Computed values

tetragonal Al₄GeSb₂Te (No. 121) by r²SCAN+rVV10 -> enthalpy of formation -0.23 eV atom⁻¹
cubic Sc₁₆InGe₇Se₃₂ (No. 215) by r²SCAN -> enthalpy of formation -1.41 eV atom⁻¹
trigonal Hg₅TeS₄ (No. 156) by r²SCAN+rVV10 -> enthalpy of formation -0.16 eV atom⁻¹
Bi3AsTe6 (R3m) by r²SCAN+D4 -> enthalpy of formation -0.18 eV atom⁻¹
orthorhombic Sc₃NiC₄ (No. 71) by r²SCAN -> enthalpy of formation -0.54 eV atom⁻¹
rhombohedral WTe₃O₁₂ (No. 167) by HSE06 -> enthalpy of formation -1.10 eV atom⁻¹
orthorhombic Mn₂FePb₃ (No. 65) by r²SCAN -> enthalpy of formation 0.17 eV atom⁻¹
tetragonal MnFeGa₂ (No. 123) by r²SCAN -> enthalpy of formation -0.18 eV atom⁻¹
trigonal Mg₃Au (No. 165) by r²SCAN -> enthalpy of formation -0.43 eV atom⁻¹
monoclinic BaMg₂Ga₂N₄ (No. 8) by r²SCAN+rVV10 -> enthalpy of formation -0.86 eV atom⁻¹
tetragonal Ca₂ZnN₂ (No. 139) by HSE06 -> enthalpy of formation -0.67 eV atom⁻¹; vs measured: formation enthalpy -379 kJ/mol (298 K, calorimetry)
Zn3BeSe4 (P-43m) by HSE06+D3 -> enthalpy of formation -0.84 eV atom⁻¹
Cu2ZnSiTe2S2 (P1) by HSE06+D3 -> enthalpy of formation -0.43 eV atom⁻¹
orthorhombic LaCu₂Sb₂ (No. 63) by r²SCAN+rVV10 -> enthalpy of formation -0.62 eV atom⁻¹
cubic DyTl₃ (No. 221) by r²SCAN -> enthalpy of formation -0.30 eV atom⁻¹; vs measured: formation enthalpy -32.6 kcal/mol (AuCu3 type, 298 K, DTA)
tetragonal UTc₂Ni (No. 139) by r²SCAN -> enthalpy of formation 0.07 eV atom⁻¹